Simulation summary

compound	space group	case	experiment	functional	remark	result
Sn₄GeS₄Se₆	P3m1, no. 156	neutral sulfur vacancy (V_S) (site 1 of 4), calculated in a cell of 45 atoms	-	MS-PBEl	doubtful: the cell, or its vacuum, may be too small for this result	computed widest DOS gap near the Fermi level E_F 0.505 eV; computed energy gap between occupied and unoccupied states 0.505 eV
B₃As₂Sb	I-4m2, no. 119	silicon incorporated on the arsenic sublattice (Si_As), site fraction 1/10	-	HSE06	-	computed widest DOS gap near the Fermi level E_F 1.308 eV; computed energy gap between occupied and unoccupied states 0.000 eV
YAgW₂O₈	C2/m, no. 12	neutral tungsten vacancy (V_W) (6-fold site), calculated in a cell of 24 atoms	-	HSE06	-	computed widest DOS gap near the Fermi level E_F 1.700 eV; computed energy gap between occupied and unoccupied states 1.700 eV; net spin magnetic moment per cell 2 μ_B; maximum local spin moment 0.632 μ_B
NaAlSe2	C2/m	neutral Na-on-Al antisite, 48-atom cell	-	r²SCAN	-	computed widest DOS gap near the Fermi level E_F 2.005 eV; computed energy gap between occupied and unoccupied states 2.005 eV
ilmenite-type CaSnO₃	-	barium incorporated on the calcium sublattice (Ba_Ca), site fraction 1/6	undoped CaSnO3 (R-3): band gap 4.4 eV (powder, optical absorption)	HSE06	-	computed widest DOS gap near the Fermi level E_F 4.558 eV; computed energy gap between occupied and unoccupied states 4.558 eV
MgTe	F-43m	Cl substituting for Te, 1 in 16	undoped MgTe (F-43m): band gap 3.5 eV (quoted in the Experimental column of Table 1)	HSE06	-	computed widest DOS gap near the Fermi level E_F 2.765 eV; computed energy gap between occupied and unoccupied states 0.000 eV
K₂CrOF₅	C2/c, no. 15	neutral potassium vacancy (V_K), calculated in a cell of 36 atoms	-	HSE06	doubtful: the result may owe much to the strain of another method's geometry	computed widest DOS gap near the Fermi level E_F 1.366 eV; computed energy gap between occupied and unoccupied states 0.394 eV
Ga8Se3S5	P1	neutral Ga vacancy (site 1 of 8), 32-atom cell	-	PBEsol+D3(BJ)	-	computed widest DOS gap near the Fermi level E_F 0.726 eV; computed energy gap between occupied and unoccupied states 0.000 eV
Cd₇S₆Se	P1, no. 1	mercury incorporated on the cadmium sublattice (Hg_Cd) (site 4 of 7), site fraction 1/14	-	LAK	-	computed widest DOS gap near the Fermi level E_F 1.581 eV; computed energy gap between occupied and unoccupied states 1.581 eV
CdSb₂O₆	P-31m, no. 162	neutral oxygen vacancy (V_O), calculated in a cell of 27 atoms	undoped CdSb2O6 (P-31m): band gap 3.48 eV (powder, diffuse reflectance)	HSE06@PBE	-	computed widest DOS gap near the Fermi level E_F 2.205 eV; computed energy gap between occupied and unoccupied states 2.205 eV
rock-salt ZnO	Fm-3m	Y substituting for Zn, 12.5% Y	undoped ZnO (wurtzite, P63mc): band gap 3.2 eV	LDA	-	computed widest DOS gap near the Fermi level E_F 0.854 eV; computed energy gap between occupied and unoccupied states 0.000 eV
HgZn₂SSe₂	Imm2, no. 44	phosphorus incorporated on the selenium sublattice (P_Se) (next to 2 Hg and 2 Zn), site fraction 1/10	-	vdW-DF3-opt2	-	computed widest DOS gap near the Fermi level E_F 0.296 eV; computed energy gap between occupied and unoccupied states 0.000 eV
K2PdF6	P-3m1	Cu substituting for Pd, 1 in 6	-	HSE06	doubtful	computed widest DOS gap near the Fermi level E_F 1.934 eV
ZrTi₂SnS₈	P2/m, no. 10	neutral tin antisite on the titanium site (Sn_Ti) (site 2 of 2), calculated in a cell of 24 atoms	-	N12-SX	-	computed widest DOS gap near the Fermi level E_F 0.510 eV; computed energy gap between occupied and unoccupied states 0.510 eV
Bi₃O₄Br	P4/mmm, no. 123	neutral interstitial bismuth (Biᵢ), calculated in a cell of 32 atoms	-	PBEsol	-	computed widest DOS gap near the Fermi level E_F 0.244 eV; computed energy gap between occupied and unoccupied states 0.000 eV
monoclinic ZnAs₂	-	manganese incorporated on the zinc sublattice (Mn_Zn) (site 1 of 2), site fraction 1/8	undoped ZnAs2 (P21/c): band gap 0.92 eV	HISS	-	computed widest DOS gap near the Fermi level E_F 0.890 eV; computed energy gap between occupied and unoccupied states 0.890 eV; net spin magnetic moment per cell 5 μ_B; maximum local spin moment 4.433 μ_B
Bi2S3O12	C2/c	Sb substituting for Bi, 1 in 4	-	GW (G0W0@HSE06)	-	computed widest DOS gap near the Fermi level E_F 6.976 eV; computed energy gap between occupied and unoccupied states 6.976 eV
CaC₂N₂S₂	P-1, no. 2	lead incorporated on the calcium sublattice (Pb_Ca), site fraction 1/6	-	PBEsol	doubtful: the cell isn't fully relaxed	computed widest DOS gap near the Fermi level E_F 2.987 eV; computed energy gap between occupied and unoccupied states 2.987 eV
perovskite YTiO3	Pnma	-	band gap 1.0 eV (orthorhombic perovskite, Mott gap)	HSE12s	doubtful	computed widest DOS gap near the Fermi level E_F 2.931 eV
BiPO₄	Cmcm, no. 63	selenium incorporated on the oxygen sublattice (Se_O) (site 2 of 2), x_Se = 3.12%	undoped BiPO4 (P21/c): band gap 4.49 eV (powder, diffuse reflectance)	PBEsol+D3(BJ)	-	computed widest DOS gap near the Fermi level E_F 3.301 eV; computed energy gap between occupied and unoccupied states 3.301 eV
Cd₄HgS₂Se₃	Cm, no. 8	neutral selenium vacancy (V_Se) (next to 4 Cd), calculated in a cell of 30 atoms	-	PBEsol0	-	computed widest DOS gap near the Fermi level E_F 1.754 eV; computed energy gap between occupied and unoccupied states 1.754 eV
NaAlP₂Se₆	-	arsenic incorporated on the phosphorus sublattice (As_P) in a sheet, x_As = 12.5%	-	MS0	-	computed widest DOS gap near the Fermi level E_F 2.662 eV; computed energy gap between occupied and unoccupied states 2.662 eV
hexagonal perovskite BaNiO₃	-	vanadium incorporated on the nickel sublattice, site fraction 1/6	-	PBE0	doubtful: the run may have ended in a false, metastable or unconverged electronic or spin state	computed widest DOS gap near the Fermi level E_F 2.341 eV; computed energy gap between occupied and unoccupied states 0.000 eV
Tl3CoCl5	I4/mcm	neutral Cl vacancy (4-fold site), 36-atom cell	-	PBEsol	doubtful: it relaxed to a cell whose proportions differ from the given one's by over 8%	computed widest DOS gap near the Fermi level E_F 0.451 eV; computed energy gap between occupied and unoccupied states 0.000 eV
Rb₂NiCl₅	I4mm, no. 107	barium incorporated on the rubidium sublattice (Ba_Rb), site fraction 1/8	-	r2SCANh	-	computed widest DOS gap near the Fermi level E_F 0.934 eV; computed energy gap between occupied and unoccupied states 0.326 eV; net spin magnetic moment per cell 5 μ_B; maximum local spin moment 1.422 μ_B
BaNiSe₂O₈	R-3, no. 148	-	-	DD-RSH-CAM	-	computed widest DOS gap near the Fermi level E_F 7.345 eV; computed energy gap between occupied and unoccupied states 7.345 eV; maximum local spin moment 1.867 μ_B
scheelite-type YVO4	I41/a	H substituting for O, 6.25% H	undoped YVO4 (I41/amd): band gap 3.5 eV (host of activated phosphor)	r²SCAN	doubtful	computed widest DOS gap near the Fermi level E_F 2.284 eV
CdZnSnSe₄	I-4, no. 82	niobium incorporated on the tin sublattice (Nb_Sn), site fraction 1/5	-	r²SCAN	-	computed widest DOS gap near the Fermi level E_F 1.363 eV; computed energy gap between occupied and unoccupied states 0.179 eV
Ga5Al3P5As3	Pm	-	-	r2SCAN+D4	-	computed widest DOS gap near the Fermi level E_F 0.767 eV; computed energy gap between occupied and unoccupied states 0.767 eV
W3MoS3Se5	Pm	As substituting for Se (site 5 of 5), 1 in 20	-	GFN1-xTB (tight binding)	doubtful: it relaxed to a cell whose proportions differ from the given one's by over 8%	computed widest DOS gap near the Fermi level E_F 0.960 eV; computed energy gap between occupied and unoccupied states 0.000 eV
Mg₃N₂	Ia-3, no. 206	selenium incorporated on the magnesium sublattice (Se_Mg), site fraction 1/24	undoped Mg3N2 (Ia-3): band gap 2.8 eV	r2SCAN+D3(BJ)	-	computed widest DOS gap near the Fermi level E_F 1.283 eV; computed energy gap between occupied and unoccupied states 1.283 eV
Ga₃AlP₃As	Pmm2, no. 25	neutral arsenic vacancy (V_As), calculated in a cell of 32 atoms	-	HSE06	-	computed widest DOS gap near the Fermi level E_F 0.744 eV; computed energy gap between occupied and unoccupied states 0.000 eV